When Au2 Ge2 Te5 (space group P3̄m1) is calculated with rVV10, the lowest zone-centre optic mode frequency (negative when imaginary) is -44.71 cm-1. When ordered Zr₀.₅Ti₀.₅GeSi (space group F222) ((001) biaxial strain, ε = -0.75%) is calculated with PBEsol, the mean atomic volume is 16 Å^3/atom. When C6 Ge1 Si5 (space group P3m1) is calculated with HSE06@PBE, the theoretical VBM–CBM gap is 2.7 eV. When Co1 Li1 Mo1 O4 (space group P4₁22) is calculated with r2SCAN, the net spin moment is 0.3 μB/atom. We ran PBE on O6 Pb1 Ru2 Sr1 (space group I4̄2m) ((100) biaxial strain, ε = +2.4%) and found that its lattice parameter c is 8.265 angstrom, its density is 7.672 g/cm³, its avg. NN distance rNN is 2.138 angstrom, its minimum first-shell distance around Sr is 2.606 angstrom, its d_max from Sr to its first coordination shell is 2.852 angstrom and its relative change in the (100) interplanar spacing is -2.288 %. We ran revTPSS on ordered In₀.₅Ga₀.₅P₀.₅Sb₀.₅ (space group R3m) (sheared by +6.75% between the [0001] and [11̄00] axes) and found that its density of states within about 0.2 eV of the Fermi energy is 0.152 states/eV per atom and its mean carrier speed at the Fermi energy is 3.632 10⁵ m/s. We ran GLLB-SC on PbGa2O4 (space group Cc) (+1.5% biaxial strain in the (001) plane) and found that its theoretical VBM–CBM gap is 5.6 eV. When TiWNi2Si4 (space group P2/m) (at 4 GPa) is calculated with PBE, the lattice parameter a is 4.485 angstrom, the b-axis lattice constant is 3.379 angstrom, the lattice parameter c is 6.915 angstrom, the density is 7.312 g/cm³, the avg. NN distance rNN is 2.401 angstrom and the minimum first-shell distance around Ni is 2.336 angstrom. We ran PBE+D3(BJ) on β-InSe (space group P63/mmc) (at 1 GPa) and found that its lattice parameter a is 3.986 angstrom, its lattice parameter c is 16.45 angstrom, its density is 5.685 g/cm³, its avg. NN distance rNN is 2.642 angstrom, its minimum first-shell distance around Se is 2.642 angstrom and its d_max from Se to its first coordination shell is 2.642 angstrom. When InSe (P63/mmc) at ambient pressure is measured, a = 4, c = 16.62 Å (powder, X-ray diffraction). When InSe (hexagonal, P63/mmc) at ambient pressure is measured, the density is 5.55 g/cm³. We ran MACE-MPA-0+D3(BJ) (machine-learned potential) on MgZn3S4 (space group P3m1) (+1% biaxial strain in the (0001) plane) and found that its mean atomic volume is 20 Å^3/atom. We ran PBE+D3(BJ) on Re1 S1 Se1 (space group R3m) and found that its density is 9.118 g/cm³, its avg. NN distance rNN is 2.438 angstrom, its lattice parameter a is 3.128 angstrom, its lattice parameter c is 19.16 angstrom and its mean Re-site bond distance (CN = 6) is 2.474 angstrom. We ran r2SCAN on hcp Pd and found that its density of states within about 0.2 eV of the Fermi energy is 2.276 states/eV per atom. We ran LDA on ScBSb2 (space group P3m1) (remark: without LO-TO splitting) and found that its ω_max(Γ) is 571 cm-1. When Ca1 P1 S1 Y1 (space group P4/mmm) ((100) biaxial strain, ε = -2.4%) is calculated with PBE, the density of states within about 0.2 eV of the Fermi energy is 0.033 states/eV per atom. We ran r2SCAN on Ba3Ir2CrO9 (space group P63/mmc) and found that its maximum local spin moment is 2.710 Bohr magnetons. We ran SCAN on Pt7 Rh1 (space group Amm2) (in the Ru₇Rh lattice) and found that its theoretical VBM–CBM gap is 0.0 eV. When Au1 Cu1 Si2 Zn2 (space group F222) is calculated with PBEsol, the density of states within about 0.2 eV of the Fermi energy is 0.317 states/eV per atom. We ran PBE on Cu7 Ni1 (space group Cmmm) (under an applied pressure of 12 GPa) and found that its mean atomic volume is 11 Å^3/atom. We ran PBE on B4 Co2 Fe1 Pd1 (space group Pm) and found that its theoretical VBM–CBM gap is 0.0 eV. We ran HSE06@PBE on alpha-quartz SiO₂ (space group P3₂21) and found that its theoretical VBM–CBM gap is 7.7 eV. Measurements on it find a band gap of 9.0 eV (quartz, approximate). When Cr1 N2 Nb1 (space group P6̄m2) is calculated with PBEsol, the theoretical VBM–CBM gap is 0.0 eV. When Cu2 K1 O3 Rb1 (space group R3̄m) is calculated with PBE, the E_form is -0.8 eV per atom. When ordered GeS₀.₅Te₀.₅ (space group Cm) ((100) biaxial strain, ε = -0.75%) is calculated with LDA, the mean atomic volume is 22 Å^3/atom. We ran r2SCAN on Hf1 Mo1 O8 Ti2 (space group Imm2) and found that its theoretical VBM–CBM gap is 0.0 eV. We ran r2SCAN on N5 Sc3 Y2 (space group Immm) and found that its mean atomic volume is 13 Å^3/atom. We ran MACE-MPA-0+D3(BJ) (machine-learned potential) on ordered W₀.₇₅Mo₀.₂₅S₂ (space group Imm2) (uniaxial [100] strain of -2%) and found that its mean atomic volume is 18 Å^3/atom. When ordered TiSe₀.₅Te₁.₅ (space group P3m1) is calculated with rev-vdW-DF2, the density of states at the Fermi energy is 0.287 states/eV per atom, the shear modulus (VRH average) is 13.29 GPa, the Hill-averaged Young's modulus is 35.18 GPa, the elastic modulus C11 is 82.77 GPa, the elastic modulus C12 is 30.56 GPa and the elastic modulus C13 is 17.21 GPa. When Hf3N4 (space group Fd-3m) is calculated with PBE, the density is 10.46 g/cm³, the avg. NN distance rNN is 2.122 angstrom, the lattice parameter a is 9.089 angstrom and the mean first-shell distance at the Hf site is 2.176 angstrom. Experimentally, Hf3N4 (cubic (c-Hf3N4), I-43d) has a density of 13.06 g/cm³. We ran MACE-MPA-0 (machine-learned potential) on Bi1 Cu1 In1 Zr1 (space group P4/nmm) ((001) biaxial strain, ε = +2%) and found that its energy difference ΔE with respect to the unstrained lattice is 6.177 meV/atom and its mean in-plane stress σ∥ (positive = tensile) is 2.090 GPa. We ran r2SCAN+D3(BJ) on ordered Mg₀.₄Zn₀.₆O (space group Imm2) ((001) biaxial strain, ε = -2.25%) and found that its electron effective mass is 0.28 mₑ. We ran LDA (VWN) on Pb1 Si1 Sn2 (space group Pmm2) ((001) plane strained biaxially by +1.5%, remaining dimensions unchanged) and found that its mean carrier speed at the Fermi energy is 5.497 10⁵ m/s. When ordered Ta₀.₅Nb₀.₅Mo (space group Pmmm) is calculated with LAK, the mean atomic volume is 17 Å^3/atom.